- Ta4Mo3Ir (Pmmm): r²SCAN+SOC DOS near EF (about ±0.4 eV) 0.509 states/eV per atom
- AuIn2 (Fm-3m), strontium replacing indium (SrIn), 1 in 16: r²SCAN+SOC DOS near EF (about ±0.4 eV) 0.330 states/eV per atom
- Ti4AuInC2 (P-6m2), aluminum replacing indium (AlIn), 1 in 4: DFT-PBEsol DOS near EF (about ±0.4 eV) 0.586 states/eV per atom
- ZrSn3S5Te3 (P3m1), iodine replacing sulfur (IS) (site 1 of 5), 1 in 15: HSE06+D3(BJ) DOS near EF (about ±0.4 eV) 0.159 states/eV per atom
- tetragonal spinel ZnV2O4: SOGGA (remark: not the ground state) DOS near EF (about ±0.4 eV) 0.651 states/eV per atom, spin polarization near EF 76.77 %, largest atomic spin magnetic moment 1.747 μ_B [expt.: ordered moment 0.65 μB (for V, 1.8 K, neutron powder diffraction)]
- A15 Ta3Au (Pm-3n), Sc substituting for Ta, 1 in 24: DFT-PBEsol DOS near EF (about ±0.4 eV) 1.050 states/eV per atom
- alpha-Nb2C (Pnma), vanadium replacing niobium (site 2 of 2), 1 in 16: DFT-PBEsol DOS near EF (about ±0.4 eV) 0.498 states/eV per atom
- Sr2Rh4Ga3Sn (P-4m2), neutral tin antisite on the gallium site (SnGa) (4-fold site), 30-atom cell: BLYP DOS near EF (about ±0.4 eV) 0.470 states/eV per atom
- Mg3Y3PtCuAl (P3): DFT-PBEsol DOS near EF (about ±0.4 eV) 0.705 states/eV per atom
- TiNb2Ga4 (I4/mmm): DFT-PBEsol DOS near EF (about ±0.4 eV) 0.412 states/eV per atom
- orthorhombic LaTiO3 (Pnma), fluorine replacing oxygen (FO) (5-fold site), 8.33% F: SG4 DOS near EF (about ±0.4 eV) 0.525 states/eV per atom
- La2Pd3NiGa2 (P3m1), strontium replacing lanthanum (SrLa) (14-fold site), 1 in 8: r²SCAN+rVV10+SOC DOS near EF (about ±0.4 eV) 0.553 states/eV per atom
- LaAu3As2 (P-1): DFT (r2SCAN) DOS near EF (about ±0.4 eV) 0.168 states/eV per atom
- Hf2Ge (I4/mcm), antimony replacing hafnium (SbHf), 1 in 16: DFT-PBEsol DOS near EF (about ±0.4 eV) 0.432 states/eV per atom
- IrAl3 (P63/mmc): MS2 DOS near EF (about ±0.4 eV) 0.228 states/eV per atom
- Sr2Ca2MgIn3 (R3m): mBEEF DOS near EF (about ±0.4 eV) 0.532 states/eV per atom
- Co2HfSi2 (Fmmm): N12 DOS near EF (about ±0.4 eV) 0.574 states/eV per atom
- Mg2Au9 (P-1): DFT-PBEsol DOS near EF (about ±0.4 eV) 0.272 states/eV per atom
- Ir4Rh6NiPt3 (P1): DFT-PBEsol DOS near EF (about ±0.4 eV) 1.334 states/eV per atom, mixing enthalpy with respect to C2/m Ir2Rh3Pt2 and C2/m Ir2Rh3Ni2 2.309 meV/atom
- HfTi4Mo3Si8 (Pmm2), germanium replacing silicon (GeSi) (site 2 of 4), 1 in 16: DFT-PBEsol DOS near EF (about ±0.4 eV) 0.569 states/eV per atom
- MnIr3Al2 (P4/mmm), neutral vacant manganese site (VMn), 24-atom cell: LAK DOS near EF (about ±0.4 eV) 0.367 states/eV per atom, spin polarization near EF 18.32 %, total magnetization of the cell 3.706 μ_B, largest atomic spin magnetic moment 3.872 μ_B
- SrNiSi (P4/nmm): DFT (r2SCAN) DOS near EF (about ±0.4 eV) 0.626 states/eV per atom
- BaAlGe (P-6m2), neutral vacant barium site (VBa), 24-atom cell: AM05 DOS near EF (about ±0.4 eV) 0.482 states/eV per atom
- LaCoBN (P4/nmm): hybrid DFT (HSE06) DOS near EF (about ±0.4 eV) 0.104 states/eV per atom
- BaPtBi (P-6m2), Cs substituting for Ba, 1 in 8: DFT (r2SCAN) DOS near EF (about ±0.4 eV) 0.587 states/eV per atom
- Hf2S3 (R-3), neutral hydrogen interstitial (H_i), 30-atom cell: DFT (r2SCAN) DOS near EF (about ±0.4 eV) 0.335 states/eV per atom
- Ir5Au (P2/m): TPSS DOS near EF (about ±0.4 eV) 1.231 states/eV per atom
- Y3Au2Al (P4/mmm): DFT (LDA) DOS near EF (about ±0.4 eV) 0.659 states/eV per atom
- RhIrAl4 (P4/mmm): DFT (LDA) DOS near EF (about ±0.4 eV) 0.351 states/eV per atom
- Ti5V3N2 (I4/mmm): DFT-PBEsol DOS near EF (about ±0.4 eV) 0.838 states/eV per atom, VRH shear modulus G 97.25 GPa, Hill Young's modulus EH 250.3 GPa, ω_max(Γ) of the simulation cell 686.2 cm-1, VRH Poisson's ratio 0.287, vL (polycrystal) 7.835 km s⁻¹
- TaMoN (P4/nmm), La substituting for Ta, 1 in 8: optB88-vdW DOS near EF (about ±0.4 eV) 0.290 states/eV per atom
- cubic Laves phase LaAl2 (Fd-3m), lead replacing aluminum (PbAl), 1 in 32: r²SCAN+SOC DOS near EF (about ±0.4 eV) 0.509 states/eV per atom